First-principles data

| Formula | Symmetry | Case | lab value | Method | Remark | Result |
|---|---|---|---|---|---|---|
| In2AsSb | Pmm2 | - | InAs0.50Sb0.50 (alloy, zinc blende, F-43m): band gap 0.11 eV (film, 5 K, magneto-infrared transmission) | DFT-HSE06 | - | calculated bandgap energy 0.00 eV |
| SiGeO4 | I-4 | - | - | r2SCAN+D3(BJ) | - | V/N 14.9 Å³ per atom |
| intermetallic W6PtGa | Pm-3 | - | - | DFT-HSE06 | without LO-TO splitting | maximum zone-center phonon frequency (no LO-TO splitting) 268 cm-1 |
| Rb2HgSe (rubidium mercury selenide) | Fm-3m | in the Cs2HgSe lattice | - | DFT-HSE06 | - | avg. NN distance rNN 3.773 angstrom; avg. NN distance at the Rb site (8 neighbors) 3.773 angstrom |
| Sc2SbSe | R3m | in the Sc2SbTe lattice | - | DFT-PBEsol | - | resistivity ρ at 300 K 93.1 μΩ cm |
| Ba3SiO | Imma | - | - | DFT-r2SCAN | - | G_VRH 16.28 GPa; Young's modulus (Voigt–Reuss–Hill average) 43.21 GPa; Poisson's ratio (Voigt–Reuss–Hill average) 0.327; longitudinal sound velocity vl (polycrystalline) 3.588 km/s; polycrystalline shear wave velocity 1.820 km/s |
| TaSbO5 | P4/n | - | - | SevenNet-0 (machine-learned potential) | - | V/N 14.0 Å³ per atom |
| Ag2Ga2GeO6 | C2/m | - | - | WC | - | V/N 12.8 Å³ per atom |
| AlBN2 | P-4m2 | biaxial ε∥ = +1%, (001) plane | - | DFT-PBEsol | without LO-TO splitting | maximum zone-center phonon frequency (no LO-TO splitting) 1047 cm-1 |
| Na2AgAuSe2 (sodium silver gold selenide) | P-6m2 | - | - | MS2 | - | D(E) averaged from about 0.2 eV below to about 0.2 eV above EF 0.036 states/eV per atom |
| intermetallic FeCo4 | R-3m | - | Fe0.2Co0.8 (alloy): saturation moment per atom 1.95 μB | DFT (LDA) | - | net magnetization 1.74 Bohr magnetons per atom |
| intermetallic PtAgCuAl3 | Pmm2 | - | - | DFT-r2SCAN | - | D(E) averaged from about 0.2 eV below to about 0.2 eV above EF 0.370 states/eV per atom; polarization-averaged intraband plasma energy 7.052 eV; product of resistivity and electron mean free path, averaged over directions 9.669 10⁻¹⁶ Ω m² |
| intermetallic HfMn3CuZn | R3m | - | - | vdW-DF2 | - | formation energy per atom -0.03 eV/atom |
| intermetallic Pt5Cu | Cmmm | - | - | BLYP | - | calculated bandgap energy 0.00 eV |
| ZrPd5Ga | P4/mmm | - | - | DFT-PBEsol | - | c33 237.5 GPa; c44 84.39 GPa; Poisson's ratio (Voigt–Reuss–Hill average) 0.320; longitudinal sound velocity vl (polycrystalline) 5.100 km/s; polycrystalline shear wave velocity 2.626 km/s; Debye characteristic temperature from elastic data 349.0 K |
| intermetallic Cu3Rh | Immm | - | - | DFT-r2SCAN | - | D(E) averaged from about 0.4 eV below to about 0.4 eV above EF 0.794 states/eV per atom; max. Γ phonon freq. (computed cell) 250.7 cm-1 |